SrGe4O9 (P321) was studied in r2SCAN, where its K_0 equals 100 GPa.
Within r2SCAN, FeMoNb2 (P4/mmm) is found to have a K_0 of 189 GPa.
Within r2SCAN, Ga2Ag2Mg3 (Immm) is found to have a K_0 of 66 GPa.
β-FeB (Pnma) was studied in r2SCAN, where its K_0 equals 237 GPa. In experiments on it, the bulk modulus is 248 GPa (powder, X-ray diffraction in a diamond anvil cell to 24 GPa).
Within r2SCAN, PtK2F6 (P-3m1) is found to have a K_0 of 34 GPa.
Within r2SCAN, BaNi3As2 (C2/m) is found to have a K_0 of 74 GPa.
ScTi2Zn3 (P4/mmm) was studied in r2SCAN, where its K_0 equals 104 GPa.
Al4TiY (F-43m) was studied in r2SCAN, where its K_0 equals 96 GPa.